Simulation summary

When the (112̄0) δ-tungsten mononitride surface (P6̄m2) (5.7 Å film) is calculated with WC (remark: doubtful), the electronic DOS in a window of about ±0.2 eV centered on the Fermi energy is 0.352 states/eV per atom.

When a 2D sheet of CdCl₆Ge (R3) (2 layers) is calculated with HSE06@PBE, the computed bandgap is 3.78 eV.

We ran PET-OMAD-S (machine-learned potential) on the (110) AlCuIn surface (F4̄3m) (10.8 Å film) and found that its surface energy γ is 1.03 J m-2.

When copper (Cu) is calculated with PBEsol+D3(BJ), the electronic DOS in a window of about ±0.2 eV centered on the Fermi energy is 0.298 states/eV per atom and the ⟨vF⟩ is 10.93 10⁵ m/s.

We ran LDA on a sheet of LiSbO2 (P4mm) (4 layers) (remark: doubtful) and found that its E_vac − EF is 5.16 eV.

As measured, Ta2O5 (phase not stated) has a band gap of 4.0 eV (n-type). When ditantalum pentoxide (Ta₂O₅) (Pbam) is calculated with mBJ, the computed maximum gap around the Fermi energy is 4.270 eV and the computed electronic gap between occupied and empty levels is 4.270 eV.

We ran r²SCAN on the neutral Si vacancy (site 2 of 5) in 15R-carborundum (70-atom cell) and found that its average outward breathing displacement of the defect's nearest neighbours is 0.172 Å and its largest atomic shift in the host crystal is 0.173 Å.

When a neutral Al vacancy (next to 1 As and 3 Sb) in Al2AsSb (R3m) (28-atom cell, from the pure elements) is calculated with MACE-MPA-0 (machine-learned potential), the E_form is 1.74 eV.

When the (11-20) surface of wurtzite AlN (P63mc) (9.4 Å film) is calculated with PBE (remark: doubtful: it includes the strain energy of another functional's geometry), the surface energy γ is 2.46 J m-2.

When the (110) zinc-blende gallium bismide surface (11.4 Å film) is calculated with PBE+D3(BJ), the E_vac − EF is 4.13 eV.

Measurements on MgZnO2 (alloy, P63mc) find a band gap of 4.5 eV (film). We ran LDA on Ni substituting for Zn in MgZnO2 (R3m) (1 in 7) and found that its computed maximum gap around the Fermi energy is 0.620 eV and its computed electronic gap between occupied and empty levels is 0.027 eV.

When a 2D sheet of ordered WS₀.₅Se₁.₅ (P2₁/m) (1 layer) is calculated with HSE06@PBE (remark: doubtful), the electron affinity is 3.04 eV.

We ran LDA on a sheet of Sr2CuO2I2 (I4/mmm) (1 layer) (remark: doubtful) and found that its electronic DOS in a window of about ±0.2 eV centered on the Fermi energy is 0.147 states/eV per atom.

We ran HSE06 on ordered GaP₀.₂₅As₀.₂₅Sb₀.₅ (P3m1) (remark: doubtful: the step to a band edge, which was taken from another method's bands, may not hold here) and found that its computed electronic gap between occupied and empty levels is 0.000 eV.

We ran PET-OMAD-S (machine-learned potential) on C₃N₃Nb₂Ti₄ (Pm) and found that its K0 is 261 GPa.

We ran LDA on GaIn₂O₆Sc (R3) (remark: doubtful: it includes the strain energy of another functional's geometry) and found that its E_mix (ref. InScO₃ and InGaO₃, both R3c) is 2.666 meV atom⁻¹.

When a neutral native P interstitial in KMgP (P4/nmm) (24-atom cell, from the pure elements) is calculated with SevenNet-l3i5 (machine-learned potential), the E_form is 1.19 eV.

When a neutral Ge vacancy in Mg2GeSiN4 (P21) (32-atom cell) is calculated with PBE+D3(BJ) (remark: doubtful: the moment doesn't fit the electron count, so bands are partly filled on this k-mesh), the cell spin magnetic moment is 2.959 Bohr magnetons and the maximum local spin moment is 0.734 Bohr magnetons.

Measurements on SiO2 (phase not stated) find a band gap of 8.6 eV (bulk). When β-quartz silicon(IV) oxide is calculated with PBEsol, the computed bandgap is 5.52 eV.

We ran PBEsol on P on the C site (next to 3 Si and 1 Sn) in ordered Sn₀.₅Si₁.₅GeC (Pm) (25% P) and found that its electronic DOS in a window of about ±0.4 eV centered on the Fermi energy is 0.145 states/eV per atom.

We ran PBE+D3(BJ) on a neutral Al interstitial in Ga3Al3As5Sb (P3m1) (36-atom cell) (remark: doubtful) and found that its cell spin magnetic moment is 0.372 Bohr magnetons and its maximum local spin moment is 0.017 Bohr magnetons.

When a (001) slab of potassium fluoride (KF) (Fm3̄m) (10.8 Å film) is calculated with PBE+D4, the electron affinity is 0.64 eV.

When a neutral H interstitial in magnesium metavanadate (MgV₂O₆) (C2/m) (27-atom cell) is calculated with LDA+U, the cell spin magnetic moment is 0.999 Bohr magnetons and the maximum local spin moment is 0.972 Bohr magnetons.

When the (110) surface of VFe (Pm-3m) (6.0 Å film) is calculated with MACE-MPA-0 (machine-learned potential), the surface energy γ is 2.31 J m-2.